ordered Mg0.5Hg0.5SnAs0.5P1.5 (#1) by DFT-HSE06 => enthalpy of formation -0.21 eV per atom
montroydite (HgO) (Pnma), +1.12% shear strain between [100] and [001] by HSE06+D3 (remark: doubtful: two programs disagree under rVV10) => calculated lowest direct bandgap 3.030 eV
ordered BaSe0.5Te0.5 (#160) by PBEsol+D3 => V/N 37.7 Å³ per atom
BaCaCdAs2 (#36), on the lattice of BaCaCdSb2 by M11 => calculated energy gap 4.92 eV
W6RuCo (Pm-3) by DFT-PBEsol (remark: without LO-TO splitting) => ω_max(Γ) 273 cm^-1
ordered CrSe1.25S0.75 (#8) by rVV10 => bulk modulus 48 GPa
ScTi2N2 (#71) by r2SCAN-L (remark: doubtful: it includes the strain energy of another functional's geometry) => enthalpy of formation -1.64 eV per atom
InCu (#194), at 5 GPa by SOGGA => lowest q = 0 optical phonon frequency ν_opt (minus sign if imaginary) 119.6 cm^-1
ordered TiS1.5Te0.5 (#31) by rev-vdW-DF2 => average DOS within approximately ±0.4 eV of the Fermi level 0.395 states/eV per atom
CsHO (#36), +1.5% biaxial strain in the (001) plane by MACE-MPA-0 (machine-learned potential) => lowest q = 0 optical phonon frequency ν_opt (minus sign if imaginary) 50.19 cm^-1
Ba2Cd2Au4ZnCu (C222) by DFT-r2SCAN => V/N 24.1 Å³ per atom
FeCoSi2 (P4/mmm) by mBEEF => V/N 10.2 Å³ per atom
delafossite CuGaO2 (#166), at 2.5 GPa by PBEsol+D3 => V/N 10.7 Å³ per atom; vs measured: CuGaO2 (R-3m) at ambient pressure: volume = 11.32 Å³/atom (diffraction)
SrTaIr2Al (#119) by DFT-HSE06 => calculated energy gap 0.00 eV
BaPbHgO2Br2 (#8) by DFT-PBEsol => lowest q = 0 optical phonon frequency ν_opt (minus sign if imaginary) 49.02 cm^-1, direction-averaged optical dielectric constant 4.940, directionally averaged long-wavelength refractive index 2.223
YScCdAg (P4mm) by DFT-PBEsol (remark: without LO-TO splitting) => ω_max(Γ) 186 cm^-1
Zr2NiPb (#11), on the lattice of Zr2NiGe by MACE-MPA-0 (machine-learned potential) (remark: without LO-TO splitting) => ω_max(Γ) 250 cm^-1
Mg3Al3Sb3SO2 (#8), on the lattice of Cd3Al3Sb3SO2 by HSEsol => calculated energy gap 0.49 eV
ZrNi6Si4 (#187) by r2SCAN+rVV10 => enthalpy of formation -0.69 eV per atom
Ni2AuSn (#225) by DFT-r2SCAN => enthalpy of formation -0.06 eV per atom
Sn3SSe5 (#156) by HSE06+D3(BJ) => calculated energy gap 1.29 eV; vs measured: Sn3SSe5 (alloy, P-3m1): optical gap = 1.41 eV (300 K, piezoreflectance)
In3Al2P4Sb (Imm2) by MS0 (remark: doubtful: it includes the strain energy of another functional's geometry) => enthalpy of formation -0.36 eV per atom
ordered Mg0.2Zn0.8S (#82) by DFT (LDA) => lowest q = 0 optical phonon frequency ν_opt (minus sign if imaginary) 91.89 cm^-1
ZrRhSi (#62) by DFT-PBEsol => calculated energy gap 0.00 eV; vs measured: band gap = 0 eV (Co2P type, a metal, no gap)